Simulation summary

NdB6 (space group Pm-3m) by BLYP → V/N 10.3 A^3/atom [measured: volume 10.05 Å³/atom (diffraction)]
tetragonal Rh₂VSn (space group I4/mmm) by HSE06+D3 → V/N 14.6 A^3/atom [measured: volume 15.04 Å³/atom (diffraction)]
orthorhombic antimony sulfobromide (space group Pnma) by SCAN → V/N 27.9 A^3/atom [measured: volume 26.01 Å³/atom (diffraction)]
rhombohedral bismuth selenide (space group R-3m) by MS2 → V/N 29.6 A^3/atom [measured: volume 28.38 Å³/atom (diffraction)]
3C-SiC (space group F-43m) by r2SCANh → V/N 10.3 A^3/atom [measured: volume 10.35 Å³/atom (diffraction)]
bixbyite indium oxide (space group Ia-3) by revPBE → V/N 13.9 A^3/atom [measured: volume 12.94 Å³/atom (diffraction)]
mullite-type BiMn₂O₅ by r2SCAN+rVV10 → V/N 11.4 A^3/atom [measured: volume 11.59 Å³/atom (diffraction)]
cubic GaV₄Se₈ by BLYP → V/N 22.2 A^3/atom [measured: volume 20.02 Å³/atom (diffraction)]
rhombohedral LiCa₃OsO₆ (space group R-3c) by r2SCAN+D3 → V/N 11.9 A^3/atom [measured: volume 12.17 Å³/atom (290 K, diffraction)]
rhombohedral AgAsSe₂ (space group R-3m) by SCAN → V/N 21.2 A^3/atom [measured: volume 22.54 Å³/atom (diffraction)]
orthorhombic HgCdSBr (space group Cmmm) by vdW-DF2 → V/N 31.6 A^3/atom
Sr2ZnSn2OS6 (space group P-421m) by DFT (PBE) → V/N 25.5 A^3/atom
BaSm2ZnO5 (space group Pnma) by HSE06+D3 → V/N 14.1 A^3/atom [measured: volume 14.64 Å³/atom (diffraction)]
nickel orthosilicate spinel by r2SCAN+D3 → V/N 9.2 A^3/atom [measured: volume 9.30 Å³/atom (293 K, diffraction)]
ThOSe (space group P4/nmm) by r2SCAN+rVV10 → V/N 19.0 A^3/atom [measured: volume 19.10 Å³/atom (diffraction)]
scheelite-type europium(II) tungstate by revPBE+D3 (remark: D3 may have made this false) → V/N 14.3 A^3/atom